Task: estimate the DFT-r2SCAN result for Sr2CdAs2 in Cmc21.
Answer: V/N 29.0 Å³/atom
In experiments on it, the volume is 28.52 Å³/atom (150 K, diffraction).

Q: What does r2SCAN+rVV10 give for LiTh2Te3 in P-3m1?
A: The V/N is 30.3 Å³/atom.

Task: estimate the vdW-DF-cx result for Ba2AuI2 in P-3m1.
Answer: V/N 44.1 Å³/atom

Task: estimate the DFT-r2SCAN result for Pd2In3Sn in C2/m.
Answer: V/N 21.2 Å³/atom

Q: What does r2SCAN+rVV10 give for Li2PbZnO4 in I-42m?
A: The V/N is 12.0 Å³/atom.

Task: estimate the r2SCAN+U result for CaNiTeO6 in P312.
Answer: V/N 12.2 Å³/atom

Q: What does DFT-PBE give for CsCl-type HfRu?
A: The V/N is 17.1 Å³/atom.
Measurements on it find a volume of 16.77 Å³/atom (diffraction).

Q: What does DFT-r2SCAN give for LaPdGa3 in I4mm?
A: The V/N is 20.0 Å³/atom.

Task: estimate the DFT-r2SCAN result for YPd2In in Fm-3m.
Answer: V/N 19.3 Å³/atom

Q: What does r2SCAN+rVV10 give for KNiRu2As3 in Immm?
A: The V/N is 21.9 Å³/atom.

Task: estimate the r2SCAN+rVV10 result for TlPb2F7 in C2/m.
Answer: V/N 15.5 Å³/atom

Task: estimate the DFT-PBE result for PaTc in Pm-3m.
Answer: V/N 20.3 Å³/atom